compound & space group & case & observed & theory & remark & volume [Å³/atom] \\
\hline
BaSrPbF6 & Imm2 & +1% uniaxial strain along [100] & - & PET-OMat-S (machine-learned potential) & - & 18.5 \\
SrZrF6 & R-3 & - & - & GGA-PBEsol & - & 21.5 \\
Hf4Ti2SiGe3 & Amm2 & -1.2% uniaxial strain along [100] & - & HSE06 & - & 17.6 \\
CdHgZn2S4 & Fmm2 & - & - & GGA-PBEsol & - & 22.0 \\
CoPt7 & Fm-3m & - & - & r²SCAN & - & 14.9 \\
NiAs-type NbS & P63/mmc & -1.5% uniaxial strain along [1-100] & unstrained NbS (P63/mmc): volume = 15.42 Å³/atom (diffraction) & r²SCAN & - & 15.5 \\
SnMg2S3 & P3m1 & - & - & PET-OMat-S (machine-learned potential) & - & 26.4 \\
α′-Ag3In & Pm-3m & -1.2% uniaxial strain along [110] & unstrained Ag3In (Pm-3m): volume = 17.79 Å³/atom (diffraction) & SevenNet-l3i5 (machine-learned potential) & - & 19.1 \\
MgZnGa2Al2O8 & Imm2 & -0.5% biaxial strain in the (001) plane & - & HSE06 & - & 9.9 \\
2H-CsNiF3 & - & spins alternating (0001) planes & CsNiF3 (P63/mmc): volume = 17.60 Å³/atom (diffraction) & GGA-PBEsol & - & 17.2 \\
Al4GeO4 & Cmc21 & - & - & HSE06 & - & 15.6 \\
Mg2HgZnSe4 & R3m & - & - & GGA-PBEsol & - & 25.9 \\
Ni2CuAgIn2 & Amm2 & - & - & GGA-PBEsol & - & 17.0 \\
Ag3Ni4Si & P4/mmm & at 9 GPa & - & GAM & - & 12.9 \\
coesite (SiO2) & C2/c & -1% biaxial strain in the (100) plane & unstrained SiO2 (C2/c): volume = 11.39 Å³/atom (diffraction) & Vashishta (force field) & - & 11.6 \\
Co2NiAl2 & R3m & - & - & GGA-PBEsol & - & 11.4 \\
VSnPtSe6 & Cm & spins alternating (110) planes & - & rVV10 & - & 23.4 \\
WMo5Al2 & P-4m2 & - & - & EAM (force field) & - & 16.5 \\
Ta4VW & C2/m & - & - & GGA-PBEsol & - & 16.6 \\
U2Cu2In & P4/mbm & - & - & MACE-MPA-0 (machine-learned potential) & not the ground state & 20.4 \\
ScNbO4 & P-4m2 & - & - & TPSS & - & 10.8 \\
PdNb2Se6 & C2/m & +0.75% biaxial strain in the (100) plane & - & rev-vdW-DF2 & - & 21.7 \\
ZnRh2Se4 & C2/m & - & - & SevenNet-l3i5 (machine-learned potential) & - & 20.0 \\
Ge2SnSiO8 & Pmmm & +2% uniaxial strain along [001] & - & MACE-MPA-0 (machine-learned potential) & - & 10.2 \\
KMg4PAs2 & P4/mmm & at 1 GPa & - & PET-OMAD-S (machine-learned potential) & - & 23.3 \\
hexagonal HgO & - & -1.5% biaxial strain in the (10-10) plane & unstrained HgO (Imm2): volume = 16.13 Å³/atom (diffraction) & PET-OMat-S+D3(BJ) (machine-learned potential) & - & 16.5 \\
TiPtCo2 & P21/m & - & - & r²SCAN & - & 13.1 \\
Ca4Mg4Si3Ge & I4mm & +0.5% biaxial strain in the (001) plane & - & HSE06 & - & 23.6 \\
Y3Pd3Al2Cd & Amm2 & - & - & GGA-PBEsol & - & 19.9 \\
HfSn2TiS8 & C2/m & - & - & PET-OMAD-S (machine-learned potential) & - & 21.8 \\
Mg3Hg2S4Te & Imm2 & - & - & HSE06 & - & 25.7 \\
HoNiBi & F-43m & - & - & LDA+U & doubtful: the cells may be in different spin or electronic states, so their differences needn't come from the stated change & 21.8 \\